First-principles data

crystal; symmetry; case; theory; remark; B_0 [GPa]; experiment
SrGeS3; No. 221; -; MACE-MPA-0 (machine-learned potential); -; 56; -
Ni2CuAl4; No. 12; -; DFT (PBEsol); -; 117; -
CdHgZn2Te4; No. 6; -; PET-OMat-S (machine-learned potential); -; 37; -
TaNbCo2Al4; No. 115; -; PET-OMat-S (machine-learned potential); -; 127; -
ZnTiCl6; No. 225; -; PET-MAD-S 1.6 (machine-learned potential); -; 46; -
CoIn; No. 221; -; HSE06 hybrid DFT; doubtful; 51; -
BaCa2Zn2Ga2; No. 166; -; PET-OMat-S (machine-learned potential); -; 31; -
La3RuPb; Pm-3m; -; r2SCAN meta-GGA; -; 54; -
Cu2CdHfSe4; No. 39; -; SevenNet-0 (machine-learned potential); -; 44; -
Zr4GeC2Se; No. 187; -; DFT (PBEsol); -; 159; -
BaAuZn2Ge; No. 107; -; DFT (PBEsol); -; 69; -
Ga4BAs3Sb2; Cm; -; MACE-MPA-0 (machine-learned potential); -; 61; -
Rb2CaCl2I2; No. 139; -; r2SCAN meta-GGA; -; 17; -
Pt2In3; P-3m1; -; DFT (PBEsol); -; 129; -
ZnCu2Al2Se6; No. 1; -; PET-OMat-S (machine-learned potential); -; 38; -
Sc4Cu3Pd; Cmmm; -; PET-OMat-S (machine-learned potential); -; 89; -
YbSb2O4I; No. 123; -; MACE-MPA-0 (machine-learned potential); -; 59; -
Rb2K2SnBi2; No. 166; -; MACE-MPA-0 (machine-learned potential); -; 11; -
AgScSe2; No. 156; -; PET-OMAD-S+D3(BJ) (machine-learned potential); -; 71; -
Y3AsO6; No. 148; -; r2SCAN meta-GGA; -; 148; -
OsO4 (osmium tetroxide); No. 121; -; LDA+U; -; 23; -
Ag2Cu3NiSn2; No. 6; -; PET-OMat-S (machine-learned potential); -; 98; -
Pt3PdGe4; No. 6; at the lattice parameters of Pt3NiGe4; r2SCAN meta-GGA; -; 191; -
InSb (indium antimonide); No. 194; at the lattice parameters of InAs; r2SCAN meta-GGA; -; 131; unstrained InSb (F-43m): bulk modulus 46.2 GPa
MgPd6Ga; P4/mmm; -; DFT (PBEsol); -; 168; -
CaMgAg2Al2; P-3m1; -; SevenNet-0 (machine-learned potential); doubtful: it relaxed to a cell whose proportions differ from the given one's by over 8%; 49; -
Ni2InCuSn4; No. 164; -; r2SCAN meta-GGA; -; 87; -
Ca2SnO4 (calcium orthostannate); No. 139; pressure: 16 GPa; PET-MAD-S 1.6 (machine-learned potential); -; 201; Ca2SnO4 (orthorhombic Pb2PtO4-type, Pbam): bulk modulus 125 GPa (300 K, high-pressure synchrotron powder XRD)
Al7P2As3Sb2; Cm; -; PET-OMat-S (machine-learned potential); -; 64; -
Nb3AlN; No. 63; -; DFT (PBEsol); -; 208; -
LaMgPS; No. 166; -; PET-MAD-S 1.6 (machine-learned potential); -; 56; -
Pd8Ge; No. 139; -; PET-MAD-S 1.6 (machine-learned potential); -; 163; -